First-principles data

Ba$_3$SrO$_4$ (Pm-3m), under +4.5% shear between [110] and [001]
functional: DFT-r2SCAN
strain energy: 4.901 meV per atom
shear stress σ$_s$: 1.716 GPa

Ni$_3$SnN (Pm-3m), under biaxial strain of +3% in the (111) plane, other dimensions fixed
functional: HISS
remark: without LO-TO splitting
highest phonon wavenumber at q = 0 (without LO–TO splitting): 503 cm-1

In$_5$GaSb$_6$ (P3m1)
functional: PET-MAD-S 1.6 (machine-learned potential)
heat of formation: -0.22 eV atom⁻¹

MgNbPt$_2$ (P4/mmm)
functional: DFT-HSE06
polycrystalline shear modulus in the Voigt-Reuss-Hill approximation: 99.65 GPa
E$_{VRH}$: 251.4 GPa
second-order elastic constant C$_{11}$: 357.6 GPa
second-order elastic constant C$_{12}$: 63.36 GPa
second-order elastic constant C$_{13}$: 125.3 GPa
second-order elastic constant C$_{33}$: 245.0 GPa

Ta$_3$RuVN$_5$ (P3m1)
functional: MACE-MPA-0 (machine-learned potential)
atomic volume: 10.4 Å³ per atom

γ-Si$_3$N$_4$ (Fd-3m), under biaxial strain of +3% in the (111) plane
functional: AM05
atomic volume: 8.7 Å³ per atom
measured: unstrained Si3N4 (P63/m): volume 10.39 Å³/atom (200 K, diffraction)

ZrTiPt$_2$Si$_2$ (P-4m2), under biaxial strain of -1.6% in the (100) plane
functional: DFT-r2SCAN
remark: without LO-TO splitting
highest phonon wavenumber at q = 0 (without LO–TO splitting): 372 cm-1

GeSi$_5$N$_8$ (F-43m), +1.6% uniaxial deformation along [111]
functional: DFT-PBEsol
remark: without LO-TO splitting
highest phonon wavenumber at q = 0 (without LO–TO splitting): 944 cm-1

Sr$_2$Mg$_2$Zn$_2$Si$_3$Ge (C2)
functional: PET-MAD-S 1.6 (machine-learned potential)
remark: without LO-TO splitting
highest phonon wavenumber at q = 0 (without LO–TO splitting): 369 cm-1

K$_2$SeS (P6$_3$mc), under biaxial strain of +4.5% in the (0001) plane, other dimensions fixed
functional: DFT-r2SCAN
strain energy: 19.92 meV per atom
direction-averaged in-plane stress σ$_{ip}$ (positive for tension): 1.981 GPa

Rb6Te2SeS (P3)
functional: PET-MAD-S 1.6 (machine-learned potential)
min. optical phonon freq. at Γ (imag. as negative): 49.70 cm-1

CsRbK2MgAs2 (R3m)
functional: MACE-MPA-0 (machine-learned potential)
polycrystalline shear modulus in the Voigt-Reuss-Hill approximation: 5.25 GPa
E$_{VRH}$: 13.81 GPa
second-order elastic constant C$_{11}$: 20.34 GPa
second-order elastic constant C$_{12}$: 8.24 GPa
second-order elastic constant C$_{13}$: 9.11 GPa
second-order elastic constant C$_{33}$: 19.37 GPa

Pd$_2$Ga$_3$ (P-3m1)
functional: optB88-vdW
near-Fermi-level density of states (DOS, window half-width ≈ 0.2 eV): 0.245 states/eV per atom

Cd2Zn2SSe3 (R3m)
functional: r2SCAN+D3(BJ)+SOC
atomic volume: 24.4 Å³ per atom

LaCoNiAs$_2$ (I-4m2), -3% uniaxial deformation along [001]
functional: optB86b-vdW
net spin moment: 0.09 μB per atom

Li$_2$GeSe$_3$ (Imm2), under biaxial strain of -1% in the (001) plane
functional: DFT-HSE06
atomic volume: 23.4 Å³ per atom

NbW (Cmmm)
functional: OFR2
atomic volume: 16.5 Å³ per atom

Ca$_2$BeN$_2$ (I4/mmm)
functional: DFT-PBEsol
calculated min. direct gap: 1.075 eV

W3MoS3Se5 (P3m1), at 3 GPa
functional: rVV10
calculated min. direct gap: 0.873 eV

CuAl$_2$AsTe$_2$ (I-4m2)
functional: DFT-HSE06
ρ$_{calc}$: 4.773 g/cm^3
average distance from each atom to its closest neighbor: 2.534 Å
a: 4.161 Å
cell length c: 17.99 Å
⟨d$_{NN}$⟩ (Te site, 4-fold coordination): 2.603 Å

NaScAg2Cl6 (R3), +1.5% biaxial strain in the (0001) plane
functional: DFT (LDA)
atomic volume: 22.3 Å³ per atom

HfRuIrGa (F-43m), on the lattice of TiRuIrGa
functional: DFT (LDA)
near-Fermi-level density of states (DOS, window half-width ≈ 0.2 eV): 0.068 states/eV per atom

Mg$_2$Al$_2$S$_2$Se$_3$ (P-3m1), -4.5% uniaxial deformation along [1-100]
functional: r2SCAN+D3(BJ)
min. optical phonon freq. at Γ (imag. as negative): 37.08 cm-1

CsLiGeF$_6$ (P312)
functional: DFT (LDA)
remark: doubtful: it includes the strain energy of another functional's geometry
heat of formation: -2.95 eV atom⁻¹

YCo$_4$Ga (F-43m)
functional: DFT-HSE06
near-Fermi-level density of states (DOS, window half-width ≈ 0.2 eV): 0.343 states/eV per atom
electron spin polarization in an energy window around E$_F$: 17.69 %
polycrystalline shear modulus in the Voigt-Reuss-Hill approximation: 20.98 GPa
E$_{VRH}$: 58.41 GPa
second-order elastic constant C$_{11}$: 95.11 GPa
second-order elastic constant C$_{12}$: 87.55 GPa

In$_4$PN$_3$ (Cm)
functional: DFT-HSE06
heat of formation: 0.13 eV atom⁻¹

Rb$_2$KAt$_3$ (P-3m1)
functional: PET-MAD-S 1.6 (machine-learned potential)
min. optical phonon freq. at Γ (imag. as negative): 27.77 cm-1

Au$_2$SiTe$_3$ (Cmc2$_1$)
functional: rVV10
bulk modulus B$_0$: 22 GPa

Ni3Sb (Pm-3m)
functional: WC
calculated energy gap: 0.00 eV

TaPd$_5$ (Cmmm), under biaxial strain of +0.8% in the (010) plane
functional: HSE12s+SOC
atomic volume: 15.2 Å³ per atom

CsLuSTe (R3m)
functional: r2SCANh
calculated energy gap: 1.95 eV

KLi2F3 (Immm), +0.8% biaxial strain in the (010) plane
functional: PET-MAD-S 1.6 (machine-learned potential)
remark: without LO-TO splitting
highest phonon wavenumber at q = 0 (without LO–TO splitting): 470 cm-1